Computed values

LiBaBiI₅Cl [P1, #1] by hybrid DFT (HSE06) → computed VBM–CBM gap 3.3 eV
Sc₅GeSe₅ (100) [C2/m, #12], 5.7 Å thick by hybrid DFT (HSE06) → computed VBM–CBM gap 0.0 eV
HfZrVTe₂Se₄ [P1, #1] by rVV10 → computed VBM–CBM gap 0.0 eV
ZrNbCAs (112̄0) [P3̄m1, #164], 5.0 Å thick by DFT-PBEsol → computed VBM–CBM gap 0.0 eV
Ni₂AuGa (100) [Pmma, #51], 8.9 Å thick by hybrid DFT (HSE06) → computed VBM–CBM gap 0.0 eV
BaYNO [Pca2₁, #29] by HISS → computed VBM–CBM gap 3.3 eV
AuAl₈ (001) [I4/mmm, #139], 6.0 Å thick by hybrid DFT (HSE06) → computed VBM–CBM gap 0.0 eV
SmRu2Ge2 [I4/mmm] by v2-sregTM → computed VBM–CBM gap 0.0 eV
ScHfAu₄, (010)-oriented film, approximately 9 Å in thickness, {100}-oriented in the parent tetragonal frame, platinum in place of the outermost gold by hybrid DFT (HSE06) → computed VBM–CBM gap 0.0 eV
Cu₃Nb₂O₈ [P1̄, #2] by hybrid DFT (HSE06) (remark: not the ground state) → computed VBM–CBM gap 2.9 eV; vs observed: Cu3Nb2O8 (P-1): band gap = 2.5 eV (film, 145 nm, 295 K, UV-vis absorption edge)
HgSb₂SeSCl₂ [Cm, #8] by DD-r2SCANH → computed VBM–CBM gap 1.3 eV
Ag5Cu3 [I4mm], (100) surface, 3.9 Å film by DFT-PBEsol → computed VBM–CBM gap 0.0 eV